Measurements on InN (P63mc) find a volume of 15.39 Å³/atom (diffraction). With PBE+D3, we obtain for InN an atomic volume of 16.2 Å3/atom.
Calculations on TiCu (space group P4/mmm) with DFT (PBE) yield a computed VBM–CBM gap of 0.00 eV.
Calculations on Al3PAs2 (space group I-4m2) with RPBE (remark: doubtful) yield a me* of 0.33 m₀.
With DFT-LDA, we obtain for CoPtGeSi (010) (space group Pmc21) (d_slab = 18.1 Å) a computed VBM–CBM gap of 0.00 eV.
Calculations on ordered Sn0.5Si0.5O2 (space group P-421m) with DFT-LDA yield a computed VBM–CBM gap of 2.24 eV.
With r2SCAN meta-GGA, we obtain for ordered Mg0.5Cd0.25Zn0.25O (space group P3m1) a ΔEf of -2.10 eV per atom.
With r2SCAN+rVV10, we obtain for SnGe2S3Se3 (space group P31m) an atomic volume of 22.6 Å3/atom.
Measurements on TiO2 (phase not stated) find an electron affinity of 3.9 eV. With RPBE, we obtain for baddeleyite-type TiO2 (010) (space group P21/c) (d_slab = 4.9 Å) an electron affinity χ of 3.38 eV.